r²SCAN predicts that Zr₅As₄ (space group P6₃/mcm) (at the lattice parameters of Zr₅Sb₄) has a mean distance to the nearest neighbour of 2.891 Å and a mean distance from the As site to its first shell of neighbours of 3.039 Å.
When C2H9N4O4P (Cc) is measured, the volume is 9.31 Å³/atom (293 K, diffraction). r2SCAN+rVV10 gives C₂H₉N₄O₄P (space group Cc) a volume of 9 Å³ per atom.
HSE03 gives Y4SnBiS2 (space group P2/m) a volume of 26 Å³ per atom.
r2SCAN+D3(BJ) gives In₂Ga₂SSe₃ (space group Pm) (biaxially strained by -1.2% in the (001) plane) a calculated band gap of 1.3 eV.
SevenNet-0 (machine-learned potential) predicts that V₂Mn₃Co (space group R-3m) has a lowest optical phonon at the zone centre (negative if imaginary) of 54.90 cm⁻¹.
In the lab, TaSn2 (Fddd) shows a volume of 22.04 Å³/atom (diffraction). HSE06 predicts that TaSn2 (space group Fddd) has a volume of 22 Å³ per atom.
r²SCAN predicts that KAsTe3 (space group Immm) has a density of 4.577 g/cm³, a mean distance to the nearest neighbour of 2.828 Å, a lattice constant a of 8.077 Å, a lattice constant b of 8.112 Å, a lattice constant c of 11.00 Å and a mean distance from the Te site to its first shell of neighbours of 2.632 Å.
rVV10 gives Bi₂SbGaS₆ (space group R3m) (1.5 GPa) a volume of 24 Å³ per atom.
r2SCAN+D3(BJ) predicts that C₁₆H₄₈Ge₄Ga₂P₂ (space group P-1) (remark: doubtful) has a hole mass (harmonic mean over directions) of 3.699 m_e.
r²SCAN gives PtAg (space group R-3m) (7.5 GPa) a change in volume of -3.735 %.
LDA predicts that CF₅NS₂ (space group P-1) has a calculated band gap of 3.3 eV.
MACE-MPA-0 (machine-learned potential) predicts that WNi₂Ga (space group P4/mmm) has a bulk modulus of 219 GPa.
r²SCAN gives HfGeO4 (space group I-4m2) a calculated smallest direct gap of 4.070 eV.
SevenNet-0 (machine-learned potential) gives BaP₃ (space group P2₁/c) a volume of 26 Å³ per atom.
PET-OMat-S (machine-learned potential) gives YNiAl₄Ge₂ (space group R-3m) a volume of 19 Å³ per atom.
HSE06 predicts that VTi₂Si₂C₅ (space group P3m1) (remark: without LO-TO splitting) has a highest zone-center phonon frequency of 824 cm⁻¹.